Hf₂TaC₃ (space group I4/mmm), (001) slab, 6.9 Å film
functional: DFT-PBE
D(E) averaged from about 0.2 eV below to about 0.2 eV above EF: 0.248 states/eV per atom

Ag2InGaSe4 (space group I-4)
functional: DFT (r2SCAN)
theoretical electronic band gap: 0.6 eV
observed: AgGa0.5In0.5Se2 (alloy, I-42d): band gap 1.4 eV (optical transmission edge)

ordered Si₀.₅Ge₀.₅ (space group Imm2), S at the Ge position (site 3 of 3), 1 in 15
functional: DFT-PBEsol
energy of substitution: 1.1 eV

tin monoselenide, thin (001)-oriented layer, about 12 Å thick, with S for the outermost Se
functional: rev-vdW-DF2
theoretical Eg (direct): 0.748 eV

TiWC (space group P3m1)
functional: DFT-PBEsol
volume: 12 A^3/atom

InAl₃N₂AsP (space group Pm)
functional: DFT (r2SCAN)
remark: doubtful: it includes the strain energy of another functional's geometry
enthalpy of mixing ΔH_mix from the Pm end members InAl₃N₂P₂ and InAl₃N₂As₂: 2.716 meV atom⁻¹

Al4P3As (space group Cm)
functional: DFT (r2SCAN)
max. Γ phonon freq. (computed cell): 435.3 cm-1

AgAlTe2 (space group R-3m), neutral Te vacancy, 28-atom cell
functional: DFT-PBEsol
mean radial shift ⟨Δr⟩ of the defect's first neighbours (negative if inward): -0.648 Å
largest host-atom relaxation distance: 1.801 Å

C (space group R-3m), sheet, 5 layers
functional: DFT (LDA)
remark: doubtful: the k-mesh, or the interpolation on it, may be too coarse
cleavage energy: 0.3 J m-2

HfSnS₂Se₂ (space group Pm), two-dimensional crystal, 1 layer
functional: PBE+D3(BJ)
ΔHf: -0.8 eV atom⁻¹

IrPtAu2 (space group P-6m2), (11-20) surface, 8.3 Å film
functional: DFT (r2SCAN)
surface energy per unit area: 1.4 J m-2

MgCu₂ZrC₂ (space group P4/mmm), N at the C position, 25% N
functional: optB88-vdW
D(E) averaged from about 0.4 eV below to about 0.4 eV above EF: 0.421 states/eV per atom